{"compound": "ordered SnS1.25Se0.75", "space_group": "P3m1", "system": "+0.8% isotropic strain within the (0001) plane", "method": "PBE+D3(BJ)", "calculated band gap [eV]": 0.6, "expt.": "unstrained SnS1.25Se0.75 (alloy, P-3m1): optical gap = 1.71 eV (300 K, piezoreflectance)"}
{"compound": "RbCuScN2 (rubidium copper scandium nitride)", "space_group": "P-4m2", "method": "r²SCAN", "calculated band gap [eV]": 0.0}
{"compound": "dilithium metasilicate", "space_group": "Cmc21", "system": "-2.4% equibiaxial strain in (100), other strain components zero", "method": "HSE06@PBE", "calculated band gap [eV]": 7.6}
{"compound": "In2NBr", "space_group": "R3m", "method": "HSE06@PBE", "calculated band gap [eV]": 1.4}
{"compound": "ZrV2N3 (zirconium vanadium nitride)", "space_group": "I4/mmm", "system": "at the lattice parameters of ZrTi2N3", "method": "GGA-PBE", "calculated band gap [eV]": 0.0}
{"compound": "Al2NP", "space_group": "P3m1", "method": "LAK", "calculated band gap [eV]": 0.0}
{"compound": "intermetallic ScPd3", "space_group": "Pm-3m", "system": "at the lattice parameters of ScAl3", "method": "GGA-PBE", "calculated band gap [eV]": 0.0}
{"compound": "BaCuZrO4 (barium copper zirconium oxide)", "space_group": "I4mm", "method": "r²SCAN", "calculated band gap [eV]": 0.0}